Computed values

| Formula | Space group | Case | observed | Functional | Atomic volume [Å³/atom] |
|---|---|---|---|---|---|
| rock-salt GaN | - | - | GaN (P63mc): volume = 11.52 Å³/atom (diffraction) | PBE+D3(BJ) | 9.5 |
| Li1 O3 Ta1 | R3̄c, No. 167 | - | Li1 O3 Ta1 (R3c): volume = 10.56 Å³/atom (diffraction) | r²SCAN | 10.6 |
| Ni5 Pd2 Pt1 | Cmmm, No. 65 | - | - | MACE-MPA-0 (machine-learned potential) | 12.8 |
| ordered NaMg₀.₅Zn₀.₅As | P4̄m2, No. 115 | (001) plane strained biaxially by -2% | - | DFT-LDA | 19.6 |
| 6H-ZnS | P63mc | started as P63mc (form 2) | ZnS (8-layer polytype, P63mc): volume = 19.71 Å³/atom (diffraction) | PET-MAD-S 1.6 (machine-learned potential) | 19.6 |
| Si4 Ti1 V1 | Amm2, No. 38 | (001) plane strained biaxially by +3.6% | - | GGA-PBEsol | 13.9 |
| Fe3Co2Pd | P-3m1 | - | - | MACE-MPA-0 (machine-learned potential) | 12.5 |
| Co1 Ni2 Pt2 Si4 | P3m1, No. 156 | ε_[0001] = +1%, uniaxial | - | DFT-LDA | 13.5 |